Simulation summary

r2SCAN+U, with HSE06's ε∞ gives Na$_{2}$Cu$_{5}$Si$_{4}$O$_{14}$ (P$\bar{1}$, No. 2) a highest zone-centre vibrational frequency including the LO shift of 1091 1/cm.

r2SCAN with the gap of G₀W₀@r2SCAN, with independent particles gives pseudowollastonite-type barium germanate (gap: G0W0, wavelength: 193, period: 100, width: 30, height: 150) a film n at 193 nm of 1.89 and a k (film, λ = 193 nm) of 0.00.

HSE gives lithium triniobate (P2$_{1}$/c, No. 14) a theoretical bandgap of 4.64 eV. Experiment gives it a band gap of 3.71 eV (powder, diffuse reflectance).

PBEsol, with independent particles predicts that Ba$_{3}$In (P6$_{3}$/m, No. 176) (gap: HSE06, wavelength: 365, period: 100, width: 30, height: 150) has a film n at 365 nm of 1.13 and a k (film, λ = 365 nm) of 2.37.

Boltzmann equation in r2SCAN+U, with V's mass set to 300 predicts that VB$_{2}$O$_{4}$ (C2/c, No. 15) (temperature: 300, mass of: V, mass: 300.0) (remark: without scattering by spins) has an average lattice thermal conductivity at 300 K (BTE, r2SCAN+U) with the atomic mass of one element changed of 39.30 W m⁻¹ K⁻¹, a largest eigenvalue of the κ$_{l}$ tensor at 300 K (Peierls–Boltzmann equation, r2SCAN+U, mass of one species rescaled) of 46.95 W m⁻¹ K⁻¹, a lowest directional κ$_{L}$ at 300 K (r2SCAN+U, phonon BTE, one element's mass altered) of 33.41 W m⁻¹ K⁻¹, a lattice thermal conductivity anisotropy ratio κ$_{max}$/κ$_{min}$ at 300 K (BTE, r2SCAN+U, one element's mass changed) of 1.41, an average isotopically pure lattice thermal conductivity at 300 K (BTE, r2SCAN+U, atomic mass of one element modified) of 39.76 W m⁻¹ K⁻¹ and an a-axis phonon thermal conductivity κ$_{ph}$ at T = 300 K (Boltzmann transport, r2SCAN with Hubbard U, one element's mass artificially changed) of 35.95 W m⁻¹ K⁻¹.

GGA-PBEsol predicts that GeSi7 (P-43m) (temperature: 300) has a phonon contribution to the thermal conductivity along c at 300 K (Peierls–Boltzmann equation, GGA-PBEsol) of 54.00 W m⁻¹ K⁻¹.

Boltzmann equation in the hybrid HSE06, with As's mass set to 121.8 gives Ba$_{2}$ZnAs$_{2}$ (Ibam, No. 72) (temperature: 300, grain: 20, mass of: As, mass: 121.8) an average lattice thermal conductivity at 300 K for a grain size of 20 nm (BTE, HSE06, atomic mass of one element changed) of 0.74 W m⁻¹ K⁻¹.

r²SCAN gives Y$_{2}$W$_{2}$O$_{7}$ (R3m, No. 160) (remark: without scattering by electrons or spins) an a-axis lattice thermal conductivity at 300 K (r2SCAN, phonon BTE) of 1.53 W m⁻¹ K⁻¹, a lattice contribution to the thermal conductivity along b at 300 K (Boltzmann transport, r2SCAN meta-GGA) of 1.53 W m⁻¹ K⁻¹, a lattice thermal conductivity along the c axis at 300 K (BTE, r2SCAN) of 1.11 W m⁻¹ K⁻¹, a direction-averaged phonon thermal conductivity of the isotopically pure crystal at 300 K from the Boltzmann transport equation with r2SCAN of 1.39 W m⁻¹ K⁻¹ and a highest principal lattice thermal conductivity (LTC) at 300 K from an r2SCAN phonon BTE calculation of 1.53 W m⁻¹ K⁻¹.